First-principles data

formula & space group & experimental value & functional & average volume per atom [Å^3/atom] \\
\hline
PbLa2Se4 & No. 122 & - & r2SCAN+rVV10 & 27.1 \\
CdGaSbTe & No. 31 & - & HSE06+D3 & 30.3 \\
Ba3Mn2RuO9 & R3m & - & DFT-r2SCAN & 13.3 \\
Ba2ZnSi2O7 & C2/c & volume = 14.81 Å³/atom (293 K, diffraction) & r2SCAN+rVV10 & 14.7 \\
In8Te12S3 & No. 15 & - & r2SCAN+rVV10 & 32.3 \\
KLiS & P63/mmc & - & DFT-r2SCAN & 22.7 \\
Ca3Mg2Ni13 & No. 166 & - & DFT-r2SCAN & 13.7 \\
Sc8RePt2 & No. 12 & - & DFT-r2SCAN & 20.7 \\
TiV & No. 11 & - & DFT-r2SCAN & 15.9 \\
Ga7Sb(BF4)8 & I-42m & - & DFT-r2SCAN & 15.9 \\
DyPdBi & F-43m & - & DFT-r2SCAN & 24.7 \\
Ca2Ag2Hg & No. 12 & - & r2SCAN+rVV10 & 23.9 \\
Cu16Mg7TiSn8Te32 & I-42m & - & r2SCAN+rVV10 & 29.5 \\
LiYGe & No. 189 & - & DFT-PBEsol & 19.8 \\
beta-V2O(PO4) & No. 141 & - & DFT-r2SCAN & 11.2 \\
tellurobismuthite (Bi2Te3) & - & volume = 33.95 Å³/atom (diffraction) & DFT-r2SCAN & 36.5 \\
MgV2O5 & No. 63 & - & DFT-r2SCAN & 12.6 \\
Zn2SnSe4 & I-4 & - & DFT-r2SCAN & 25.6 \\
La2SnAs & Cmcm & - & r2SCAN+rVV10 & 30.8 \\
Al4SnO7 & No. 31 & - & r2SCAN+rVV10 & 13.3 \\
Si2Se & No. 63 & - & r2SCAN+rVV10 & 22.8 \\
Y2O2Se & No. 164 & - & DFT-r2SCAN & 17.3 \\
Dy2InTe & No. 166 & - & r2SCAN+rVV10 & 28.8 \\
LiSrAlF6 & P-31c & - & r2SCAN+rVV10 & 12.5 \\